DFT results

Q: What does HSE12s give for TiSiC2 [P-4m2, no. 115] (under uniaxial strain of +1% in the [001] direction)?
A: The calculated band gap is 0.97 eV.

Task: estimate the GFN1-xTB (tight binding) result for Al5P2As2Bi [R3m].
Answer: volume 24.1 Å³/atom

Q: What does DFT-PBEsol give for Li2RaSiSe4 [I-42m, no. 121] (remark: without LO-TO splitting)?
A: The highest zone-center phonon is 406 cm-1.

Q: What does vdW-DF-cx give for LaAu2ZnGa [I-4m2, no. 119] (with the lattice vectors of SrAu2ZnGa)?
A: The density of states within about 0.2 eV of the Fermi level is 0.628 states/eV per atom.

Q: What does DFT (r2SCAN) give for SrCaBr2 [R-3m] (-3% uniaxial strain along [1-100])?
A: The density of states within about 0.2 eV of the Fermi level is 0.560 states/eV per atom, the mean Fermi velocity is 3.170 10⁵ m/s, the energy relative to the unstrained cell is 1.745 meV/atom and the uniaxial stress, positive in tension is -0.504 GPa.

Task: estimate the DFT (r2SCAN) result for rock-salt BaO [Fm-3m] (+1.5% shear strain between [001] and [110]).
Answer: energy relative to the unstrained cell 0.524 meV/atom and shear stress 0.517 GPa

Q: What does HSE06@PBE give for phase III potassium nitrate?
A: The calculated smallest direct gap is 5.165 eV.

Measurements on HfTiO4 (orthorhombic, Pbcn) find a refractive index of 2.2 (film, at 550 nm, annealed, XPS Hf:Ti 0.38:0.62).
Task: estimate the DFT-PBEsol result for hafnium titanate [I-4m2, no. 119].
Answer: mean electronic relative permittivity 5.421, long-wavelength refractive index (mean over directions) 2.328 and birefringence (extraordinary less ordinary index) -0.143

Measurements on Ti2N (P42/mnm) find a formation enthalpy of -397.4 kJ/mol (handbook value quoted as experimental).
Task: estimate the SCAN result for dititanium nitride [Cmcm, no. 63] (remark: doubtful: it includes the strain energy of another functional's geometry).
Answer: formation energy -1.46 eV/atom

Q: What does hybrid DFT (HSE06) give for LiNbO3-type zinc metagermanate [R3c, no. 161] (+2% strain along the [11-20] axis, no transverse cell relaxation)?
A: The calculated smallest direct gap is 3.435 eV.

Task: estimate the PET-OMat-S (machine-learned potential) result for Cd2ZnSe2Te [I-4m2, no. 119].
Answer: volume 29.7 Å³/atom

Q: What does DFT (r2SCAN) give for Ga4Al3N7 [R3m, no. 160]?
A: The bulk modulus is 259 GPa.

In the lab, InS (Pnnm) shows a volume of 23.29 Å³/atom (diffraction).
Task: estimate the rev-vdW-DF2 result for indium monosulfide [R3m, no. 160].
Answer: volume 26.6 Å³/atom

Q: What does DFT-PBEsol give for Mg4IrPdGe2 [P-6m2, no. 187] (remark: doubtful)?
A: The resistivity from phonons at 300 K (along c) is 335.6 μΩ cm.

Q: What does vdW-DF3-opt2 give for germanium selenide [R-3m, no. 166]?
A: The lowest optical phonon at the zone centre (negative if imaginary) is 68.97 cm⁻¹.

Experiment gives GaP (zinc blende, F-43m) a highest zone-centre phonon of 367 cm⁻¹ (Raman spectroscopy).
Task: estimate the DFT-PBEsol result for GaP [P42/mnm] (remark: without LO-TO splitting).
Answer: highest zone-center phonon 395 cm-1

Task: estimate the PBEsol+DMFT result for TaNi5 [Cmmm].
Answer: largest lasting moment of a d shell in the paramagnet 0.102 μB, largest instantaneous moment of a d shell 1.030 μB and mass enhancement of the quasiparticles 1.419

Q: What does r2SCAN+D3(BJ) give for RhAlCl6 [C2, no. 5]?
A: The formation energy is -1.39 eV/atom.

Task: estimate the DFT (r2SCAN) result for Pd4SnBi [F-43m, no. 216].
Answer: lowest optical phonon at the zone centre (negative if imaginary) -93.77 cm⁻¹

Q: What does DFT-PBEsol give for PbAu2ZnGa [P3m1, no. 156] (remark: without LO-TO splitting)?
A: The highest zone-center phonon is 159 cm-1.

Task: estimate the SCAN result for Pt2CdGa2 [P-3m1, no. 164] (remark: doubtful: it includes the strain energy of another functional's geometry).
Answer: formation energy -0.56 eV/atom

Q: What does MS0 give for MgInAlO4 [R3m, no. 160]?
A: The formation energy is -2.61 eV/atom.

Q: What does HSE06+D3(BJ) give for HfPt2S2Se4 [P3m1] (remark: doubtful: it includes the strain energy of another functional's geometry)?
A: The formation energy is -0.86 eV/atom.

Q: What does DFT-PBEsol give for FrRb2TaO4 [I-42m, no. 121] (under biaxial strain of +2% in the (001) plane, other dimensions fixed)?
A: The calculated smallest direct gap is 3.235 eV.

Q: What does HSE12 give for CaMg2Ag3 [P4/mmm]?
A: The bulk modulus is 51 GPa.

Task: estimate the SevenNet-0 (machine-learned potential) result for LiPbBr3 [P21/m, no. 11].
Answer: volume 36.2 Å³/atom

Q: What does PET-OMat-S (machine-learned potential) give for CaMgIn [P4/nmm, no. 129]?
A: The formation energy is -0.34 eV/atom.

Task: estimate the DFT-PBEsol result for LaPtGe3 [I4mm, no. 107].
Answer: density of states within about 0.2 eV of the Fermi level 0.277 states/eV per atom

Q: What does hybrid DFT (HSE06) give for Ru5Pt [P-62m, no. 189]?
A: The calculated band gap is 0.00 eV.

Q: What does optB88-vdW give for NaSrAs [F-43m, no. 216] (remark: without LO-TO splitting)?
A: The highest zone-center phonon is 178 cm-1.

Q: What does MACE-MPA-0 (machine-learned potential) give for Ba2ScAuO6 [Fm-3m]?
A: The longitudinal speed of sound in a polycrystal is 5.644 km/s, the transverse speed of sound in a polycrystal is 3.130 km/s and the elastic Debye temperature is 428.4 K.

Task: estimate the DFT (r2SCAN) result for Y2AgAuTe [P-6m2, no. 187].
Answer: formation energy -0.89 eV/atom